MgFeNi2C (P4/mmm, no. 123) by OFR2 (remark: doubtful) -> formation enthalpy -0.1 eV/atom
Sr2AlNbO6 (strontium aluminum niobate) (Fm-3m, no. 225) by DFT (PBEsol) -> static relative permittivity 28; vs experiment: static permittivity 18.7 (polycrystal, 90 K, capacitance bridge)
Nb5C2N3 (P-6m2, no. 187) by r2SCAN meta-GGA -> formation enthalpy -0.9 eV/atom
ScHfRuCo (F-43m) by PBEsol+DMFT -> largest screened d-shell local moment in the paramagnetic phase 0.240 μ_B, max. d-shell μ_inst 1.442 μ_B, quasiparticle mass renormalisation 1.379
BAlNAs (R3m, no. 160) by r2SCAN meta-GGA -> volume per atom 13 Å^3/atom
CsAcSe2 (P63/mmc), +1.6% biaxial strain in the (11-20) plane by DFT (PBEsol) -> volume per atom 38 Å^3/atom
MgAg6Al (P4/mmm, no. 123) by HSE06 hybrid DFT -> calculated band-gap energy 0.0 eV
Eu2O2Se (P-3m1, no. 164), -1% uniaxial strain along [11-20] by DFT (PBEsol) (remark: without LO-TO splitting) -> highest-frequency Γ mode without LO–TO splitting 395 cm^-1
Cs3Au2Br (Immm, no. 71) by DFT (PBEsol) -> volume per atom 46 Å^3/atom
CrFe2Pd2 (I4/mmm, no. 139), at 3 GPa by PET-OMat-S (machine-learned potential) -> volume per atom 13 Å^3/atom
CaAg2GeS4 (I222), +0.75% uniaxial strain along [100] by HSE06 hybrid DFT -> maximum distance from Ca to its first-shell neighbors 2.885 Å
NaTlCdSe2 (C2/m, no. 12) by HLE16 -> electron effective mass m* 0.35 m_0
Hf2Au3Cu (P4mm, no. 99) by DFT-LDA -> volume per atom 17 Å^3/atom
CrSe (chromium monoselenide) (P63/mmc, no. 194) by AM05+SOC (remark: not the ground state) -> density of states N(E) averaged over approximately E_F ± 0.2 eV 0.769 states/eV per atom, maximum atom-resolved spin moment 3.191 μ_B, maximum on-site orbital magnetic moment (absolute value) 0.005 μ_B; vs experiment: ordered moment 2.9 μB (powder, for Cr, in the basal plane, neutron diffraction)
Mg8SeTe7 (P3m1, no. 156) by PET-OMat-S (machine-learned potential) -> compression modulus 35 GPa
Hf2Nb2CN2 (Imm2, no. 44) by r2SCAN meta-GGA -> volume per atom 13 Å^3/atom
LiHgBr3 (C2/m) by DD-r2SCANH -> calculated lowest direct band-gap energy E_dir 4.069 eV
PtTeSe (P3m1, no. 156) by DFT (PBEsol) (remark: doubtful: it relaxed to a cell whose proportions differ from the given one's by over 8%) -> ρ_ab (phonon-limited, 300 K) 20.56 μΩ cm, phonon-limited electrical resistivity ρ_c at 300 K 25.36 μΩ cm, λ_ep 0.291, mean free path of electrons at 300 K 9.993 nm
CdAl2Te4 (I422) by DFT (PBEsol) -> volume per atom 29 Å^3/atom
ZrAlC2 (P4/mmm, no. 123) by SevenNet-0 (machine-learned potential) -> formation enthalpy 0.0 eV/atom
CaMg2Pd2 (I4/mmm, no. 139) by DFT-LDA -> calculated band-gap energy 0.0 eV
Ti2PtS4Se2 (P3m1, no. 156) by PBEsol+DMFT -> largest screened d-shell local moment in the paramagnetic phase 0.036 μ_B, max. d-shell μ_inst 1.456 μ_B
CdZn6Se7 (R3m) by Stillinger-Weber (force field) -> compression modulus 63 GPa
Mo2RhIr (Pmmm, no. 47) by r2SCAN meta-GGA -> density of states N(E) averaged over approximately E_F ± 0.2 eV 0.467 states/eV per atom, mean Fermi speed 6.332 10⁵ m/s
CdInPS (R3m, no. 160) by PET-OMAD-S (machine-learned potential) -> compression modulus 60 GPa
BSe (boron monoselenide) (R-3m, no. 166), +0.8% biaxial strain in the (0001) plane by r2SCAN+D3(BJ) -> frequency of the lowest Γ-point optical mode (negative values denote imaginary frequencies) 132.1 cm^-1, lattice thermal conductivity (κ_xx + κ_yy + κ_zz)/3 at 300 K 70.72 W/mK, lattice contribution to the thermal conductivity normal to the c axis at 300 K 104.4 W/mK, κ_ph ∥ c at 300 K 3.371 W/mK, directionally averaged lattice thermal conductivity at 300 K without isotope scattering 145.2 W/mK
CuGaS2 (copper thiogallate) (Cc, no. 9) by DFT (PBEsol) (remark: doubtful: it relaxed to a cell whose proportions differ from the given one's by over 8%) -> volume per atom 18 Å^3/atom; vs experiment: CuGaS2 (I-42d): volume 18.72 Å³/atom (diffraction)
HfTiMnPt (P4mm, no. 99) by DFT (PBEsol) (remark: without LO-TO splitting) -> highest-frequency Γ mode without LO–TO splitting 314 cm^-1
AuCu4In (F-43m, no. 216) by HSE06 hybrid DFT -> compression modulus 111 GPa
GeS2 (germanium disulphide) (Ibam, no. 72), on the lattice of SiS2 by DFT-LDA (remark: without LO-TO splitting) -> highest-frequency Γ mode without LO–TO splitting 461 cm^-1
Mg3ZnSi2O8 (R-3m, no. 166) by DFT (PBEsol) -> elastic modulus C33 343.7 GPa, elastic modulus C44 104.5 GPa, Voigt-Reuss-Hill Poisson ratio ν_VRH 0.258, polycrystalline P-wave velocity 9.045 km s⁻¹, speed of sound (shear waves, polycrystal) 5.164 km s⁻¹, θ_D from the mean sound velocity 807.3 K
orthorhombic zirconium(IV) molybdate by PBEsol+U -> calculated band-gap energy 3.3 eV